Simulation summary

According to DFT-PBE, SrPbRu$_{2}$O$_{6}$ (space group I$\bar{4}$2m, tetragonal) (-0.5% equibiaxial strain in (001)) has a lattice parameter along the a axis of 5.541 angstrom, a unit-cell parameter c of 8.108 angstrom, a density of 7.912 g cm⁻³, a mean NN distance of 2.116 angstrom, a shortest Sr–X distance (X in the first shell) of 2.566 angstrom and a longest Sr–neighbour distance in the first coordination sphere of 2.770 angstrom.

At the DFT-PBEsol level, cubic SrTiO$_{3}$ (space group Pm$\bar{3}$m, cubic) shows a lattice parameter along the a axis of 3.896 angstrom, a density of 5.153 g cm⁻³, a mean NN distance of 2.109 angstrom, a shortest O–X distance (X in the first shell) of 1.948 angstrom and a longest O–neighbour distance in the first coordination sphere of 1.948 angstrom. As measured, it has a = 3.905 Å (cubic perovskite, bulk) and a density of 5.13 g/cm³ (synthetic).

According to DFT-PBEsol, InSn (space group C222, orthorhombic) has a lattice parameter along the a axis of 3.133 angstrom, a unit-cell edge length b of 8.082 angstrom, a unit-cell parameter c of 16.84 angstrom, a density of 7.274 g cm⁻³, a mean NN distance of 3.013 angstrom and a shortest Sn–X distance (X any atom) of 2.996 angstrom.

According to rev-vdW-DF2, CuBiNH (space group R3m) has a lattice parameter along the a axis of 3.239 angstrom, a unit-cell parameter c of 18.24 angstrom, a density of 8.642 g cm⁻³ and a mean NN distance of 2.109 angstrom.

At the DFT-PBE level, Ni2InSn (space group Fm-3m) shows a lattice parameter along the a axis of 6.332 angstrom, a density of 9.183 g cm⁻³, a mean NN distance of 2.742 angstrom, a shortest In–X distance (X in the first shell) of 2.742 angstrom and a longest In–neighbour distance in the first coordination sphere of 2.742 angstrom.

According to DFT-PBEsol, CuPt-ordered Ga$_{0.5}$Al$_{0.5}$As (+1.5% strain applied along the [0001] axis) has a lattice parameter along the a axis of 4.011 angstrom, a unit-cell parameter c of 19.99 angstrom, a density of 4.410 g cm⁻³, a mean NN distance of 2.466 angstrom, a shortest As–X distance (X in the first shell) of 2.462 angstrom and a longest As–neighbour distance in the first coordination sphere of 2.486 angstrom.

At the DFT-PBE level, Mo2Ni3P (space group P63/mmc) shows a lattice parameter along the a axis of 4.749 angstrom and a unit-cell parameter c of 7.386 angstrom. Experimentally, it has a = 4.688, c = 7.601 Å (MgZn2 type, X-ray diffraction).

At the DFT-PBE level, GeSi$_{5}$C$_{5}$Sn (space group R3, rhombohedral) (+1% equibiaxial strain in (0001)) shows a lattice parameter along the a axis of 5.786 angstrom, a unit-cell parameter c of 16.28 angstrom, a density of 4.135 g cm⁻³, a mean NN distance of 1.971 angstrom, a shortest Sn–X distance (X in the first shell) of 2.223 angstrom and a longest Sn–neighbour distance in the first coordination sphere of 2.281 angstrom.

According to DFT-PBE, NbCrFe (space group Cm, monoclinic) has a lattice parameter along the a axis of 8.499 angstrom, a unit-cell edge length b of 4.830 angstrom, a unit-cell parameter c of 7.900 angstrom and a conventional unit-cell parameter β of 90.00 degrees.

According to DFT-r2SCAN, CoTiF$_{6}$ (space group Fm$\bar{3}$m, cubic) (remark: not the ground state) has a lattice parameter along the a axis of 7.732 angstrom, a density of 3.172 g cm⁻³, a mean NN distance of 1.889 angstrom, a shortest Ti–X distance (X in the first shell) of 1.874 angstrom and a longest Ti–neighbour distance in the first coordination sphere of 1.874 angstrom.

At the DFT (LDA) level, TiNbSi$_{2}$ (space group Pmmm, orthorhombic) (-3% strain applied along the [010] axis) shows a lattice parameter along the a axis of 3.582 angstrom, a unit-cell edge length b of 3.627 angstrom, a unit-cell parameter c of 4.462 angstrom, a density of 5.641 g cm⁻³, a mean NN distance of 2.549 angstrom and a shortest Nb–X distance (X in the first shell) of 2.549 angstrom.

According to DFT-PBE, hexagonal La$_{2}$O$_{2}$S (space group P$\bar{3}$m1, trigonal) has a lattice parameter along the a axis of 4.063 angstrom, a unit-cell parameter c of 6.962 angstrom, a density of 5.703 g cm⁻³, a mean NN distance of 2.549 angstrom, a shortest S–X distance (X in the first shell) of 3.051 angstrom and a longest S–neighbour distance in the first coordination sphere of 3.051 angstrom. Experiment gives it a = 4.051, c = 6.943 Å (A-type rare earth oxide) and a density of 5.81 g/cm³ (hexagonal).

According to DFT-r2SCAN, rock-salt CsCl (space group Fm-3m) has a lattice parameter along the a axis of 7.003 angstrom, a density of 3.256 g cm⁻³ and a mean NN distance of 3.501 angstrom. When it is measured, a = 7.11 Å (β (rock salt), above 730 K) and the density is 3.23 g/cm³ (halite type, high-temperature phase).

At the DFT-r2SCAN level, InGa$_{3}$Al$_{2}$N$_{6}$ (space group Cm, monoclinic) (-1% strain applied along the [010] axis) shows a lattice parameter along the a axis of 11.87 angstrom, a unit-cell edge length b of 3.176 angstrom, a unit-cell parameter c of 7.663 angstrom, a density of 5.496 g cm⁻³, a mean NN distance of 1.929 angstrom and a shortest In–X distance (X in the first shell) of 2.082 angstrom.

At the DFT-PBEsol level, D022 VPd$_{3}$ (+2.4% equibiaxial strain in (001)) shows a lattice parameter along the a axis of 3.906 angstrom, a unit-cell parameter c of 7.496 angstrom, a density of 10.75 g cm⁻³, a mean NN distance of 2.706 angstrom, a shortest V–X distance (X in the first shell) of 2.706 angstrom and a longest V–neighbour distance in the first coordination sphere of 2.762 angstrom. Measurements on unstrained VPd3 (D022, I4/mmm) find a = 3.847, c = 7.753 Å.

According to PBE+D3(BJ), ordered W$_{0.75}$Mo$_{0.25}$S$_{2}$ (space group Imm2, orthorhombic) (-2% equibiaxial strain in (010)) has a lattice parameter along the a axis of 3.090 angstrom, a unit-cell edge length b of 24.39 angstrom, a unit-cell parameter c of 5.351 angstrom, a density of 7.444 g cm⁻³, a mean NN distance of 2.393 angstrom and a shortest Mo–X distance (X in the first shell) of 2.388 angstrom.

At the PBE+U level, RbCdVF$_{6}$ (space group Imma, orthorhombic) shows a lattice parameter along the a axis of 7.648 angstrom, a unit-cell edge length b of 7.863 angstrom and a unit-cell parameter c of 10.74 angstrom.

At the DFT-PBEsol level, Ta$_{2}$WRu (space group P4/mmm, tetragonal) (+3% strain applied along the [110] axis) shows a lattice parameter along the a axis of 3.201 angstrom, a unit-cell parameter c of 6.323 angstrom, a density of 16.59 g cm⁻³, a mean NN distance of 2.719 angstrom, a shortest Ta–X distance (X in the first shell) of 2.718 angstrom and a longest Ta–neighbour distance in the first coordination sphere of 2.803 angstrom.

According to DFT-PBEsol, MgZnSc$_{4}$Se$_{8}$ (space group F$\bar{4}$3m, cubic) has a lattice parameter along the a axis of 10.99 angstrom, a density of 4.505 g cm⁻³ and a mean NN distance of 2.546 angstrom.

According to DFT-PBEsol, ordered Hg$_{0.5}$Zn$_{0.5}$Se (space group P3m1, trigonal) has a lattice parameter along the a axis of 4.145 angstrom, a unit-cell parameter c of 6.876 angstrom, a density of 6.880 g cm⁻³, a mean NN distance of 2.503 angstrom, a shortest Se–X distance (X in the first shell) of 2.442 angstrom and a longest Se–neighbour distance in the first coordination sphere of 2.628 angstrom.

At the DFT (LDA) level, TaNb$_{2}$C$_{3}$ (space group Immm, orthorhombic) (+2% equibiaxial strain in (001)) shows a lattice parameter along the a axis of 3.190 angstrom, a unit-cell edge length b of 4.510 angstrom, a unit-cell parameter c of 9.274 angstrom, a density of 10.03 g cm⁻³, a mean NN distance of 2.218 angstrom and a shortest Ta–X distance (X in the first shell) of 2.207 angstrom.

According to DFT-PBE, EuBi$_{2}$O$_{4}$Br (space group P4/mmm, tetragonal) has a lattice parameter along the a axis of 3.949 angstrom, a unit-cell parameter c of 9.409 angstrom, a density of 8.077 g cm⁻³, a mean NN distance of 2.443 angstrom, a shortest Bi–X distance (X in the first shell) of 2.261 angstrom and a longest Bi–neighbour distance in the first coordination sphere of 2.261 angstrom. In the lab, it shows a = 3.901, c = 9.179 Å (powder X-ray diffraction).

At the DFT-r2SCAN level, Sr$_{3}$ZrTi$_{2}$O$_{9}$ (space group Cmmm, orthorhombic) (-2.25% equibiaxial strain in (001)) shows a lattice parameter along the a axis of 5.509 angstrom, a unit-cell edge length b of 16.54 angstrom, a unit-cell parameter c of 4.069 angstrom, a density of 5.320 g cm⁻³, a mean NN distance of 2.089 angstrom and a shortest Ti–X distance (X in the first shell) of 1.893 angstrom.

According to DFT-PBEsol, a sheet of WMoTe4 has a lattice parameter along the a axis of 3.494 angstrom, a unit-cell edge length b of 6.052 angstrom, a mean NN distance of 2.706 angstrom and a geometric thickness (center to center of the outermost atoms) of 3.613 angstrom.

At the DFT-PBEsol level, Hg2Zn2SeSTe2 (space group P3m1) shows a lattice parameter along the a axis of 4.268 angstrom, a unit-cell parameter c of 13.95 angstrom, a density of 6.778 g cm⁻³, a mean NN distance of 2.501 angstrom, a shortest Se–X distance (X in the first shell) of 2.436 angstrom and a longest Se–neighbour distance in the first coordination sphere of 2.658 angstrom.

At the DFT-PBE level, FeCo$_{3}$ (space group Pmm2, orthorhombic) (-2% equibiaxial strain in (010)) shows a lattice parameter along the a axis of 2.459 angstrom, a unit-cell edge length b of 4.162 angstrom, a unit-cell parameter c of 4.226 angstrom, a density of 8.931 g cm⁻³, a mean NN distance of 2.438 angstrom and a shortest Fe–X distance (X in the first shell) of 2.444 angstrom.

At the DFT-PBE level, ordered Hf$_{0.5}$Zr$_{0.5}$O$_{2}$ (space group P2$_{1}$/m, monoclinic) (+1.2% equibiaxial strain in (010)) shows a lattice parameter along the a axis of 5.310 angstrom, a unit-cell edge length b of 3.575 angstrom, a unit-cell parameter c of 7.302 angstrom, a density of 7.995 g cm⁻³, a mean NN distance of 2.070 angstrom and a shortest Hf–X distance (X in the first shell) of 2.067 angstrom.

According to DFT-PBEsol, InGaSTe (space group Pmn2$_{1}$, orthorhombic) (+1.5% strain applied along the [100] axis) has a lattice parameter along the a axis of 4.138 angstrom, a unit-cell edge length b of 10.65 angstrom, a unit-cell parameter c of 4.563 angstrom, a density of 5.686 g cm⁻³, a mean NN distance of 2.589 angstrom and a shortest Te–X distance (X in the first shell) of 2.664 angstrom.

At the DFT-PBEsol level, PbZrO3 (space group P4mm) (+1.5% biaxial strain in the (001) plane) shows a lattice parameter along the a axis of 4.175 angstrom, a unit-cell parameter c of 4.193 angstrom, a density of 7.870 g cm⁻³, a mean NN distance of 2.146 angstrom, a shortest Zr–X distance (X in the first shell) of 1.976 angstrom and a longest Zr–neighbour distance in the first coordination sphere of 2.217 angstrom. In experiments on unstrained PbZrO3 (Pbam), the density is 8.3 g/cm³.

According to DFT-PBEsol, ordered InAs$_{0.75}$Sb$_{0.25}$ (space group Cm, monoclinic) (-0.8% strain applied along the [100] axis) has a lattice parameter along the a axis of 14.42 angstrom, a unit-cell edge length b of 4.388 angstrom, a unit-cell parameter c of 7.616 angstrom, a density of 5.638 g cm⁻³, a mean NN distance of 2.649 angstrom and a shortest In–X distance (X in the first shell) of 2.615 angstrom.

At the DFT-PBE level, Fe$_{8}$Co$_{5}$Pd$_{3}$ (space group Cmm2, orthorhombic) (-3% equibiaxial strain in (001)) shows a lattice parameter along the a axis of 5.357 angstrom, a unit-cell edge length b of 8.158 angstrom, a unit-cell parameter c of 8.870 angstrom, a density of 9.087 g cm⁻³, a mean NN distance of 2.440 angstrom and a shortest Fe–X distance (X in the first shell) of 2.398 angstrom.

According to DFT-PBEsol, Cu$_{2}$GaInSe$_{4}$ (space group I$\bar{4}$, tetragonal) (-2.4% equibiaxial strain in (001)) has a lattice parameter along the a axis of 5.526 angstrom, a unit-cell parameter c of 11.70 angstrom, a density of 5.833 g cm⁻³, a mean NN distance of 2.408 angstrom, a shortest Ga–X distance (X in the first shell) of 2.431 angstrom and a longest Ga–neighbour distance in the first coordination sphere of 2.431 angstrom.